Crystal & Space group & Case & measured & Theory & Remark & Result \\
\hline
CoO & P63mc & - & - & LDA & not the ground state & computed energy band gap 0.00 eV \\
NaS$_{8}$ & Cm, No. 8 & at 1.5 GPa & - & r²SCAN & - & computed energy band gap 0.00 eV \\
AlPSe & P2$_{1}$/m, No. 11 & - & - & HSE06+D3 & - & computed min. direct gap 1.653 eV; Hill shear modulus 10.05 GPa; aggregate Young's modulus Y (VRH) 25.56 GPa; ν$_{H}$ 0.272 \\
LuScMn$_{4}$C$_{4}$ & F222, No. 22 & - & - & PET-MAD-S 1.6 (machine-learned potential) & - & cell volume per atom 10.8 Å^3/atom \\
Mg$_{2}$Ni$_{8}$ZnAu & P$\bar{4}$m2, No. 115 & - & - & GGA-PBEsol & - & cell volume per atom 12.3 Å^3/atom \\
alpha-NiMoO4 & C2/m & +0.8% biaxial strain in the (100) plane & unstrained NiMoO4 (C2/m): ordered moment 1.45 μB (for Ni, 1.5 K, neutron powder diffraction) & r²SCAN & - & largest local magnetic moment (spin contribution) 1.661 Bohr magnetons; E(ε) − E(0) 1.087 meV per atom; average in-plane stress (tensile positive) 1.778 GPa \\
MgZn$_{5}$S$_{6}$ & C222, No. 21 & -3% strain along [001], no Poisson relaxation & - & evGW0@PBEsol & - & computed energy band gap 3.82 eV \\
KBaP & F$\bar{4}$3m, No. 216 & +1.2% (110) biaxial strain & - & GW (G0W0 from r2SCAN) & - & computed energy band gap 1.94 eV \\
CrCu$_{5}$P & P4/mmm, No. 123 & - & - & r²SCAN & not the ground state & computed energy band gap 0.00 eV \\
AgIn$_{4}$AlSe$_{8}$ & P$\bar{4}$2m, No. 111 & - & - & MACE-MPA-0+D3(BJ) (machine-learned potential) & - & K$_{0}$ 34 GPa \\
FeRh$_{4}$In$_{5}$ & P4/mmm, No. 123 & - & - & LDA (VWN) & - & near-Fermi-level density of states (DOS, window half-width ≈ 0.2 eV) 0.686 states/eV per atom; spin polarization ratio near the Fermi energy -35.88 %; largest local magnetic moment (spin contribution) 2.011 Bohr magnetons \\
Sr$_{2}$Al$_{3}$GaSe$_{8}$ & Pm, No. 6 & - & - & N12 & - & formation energy -1.11 eV atom⁻¹ \\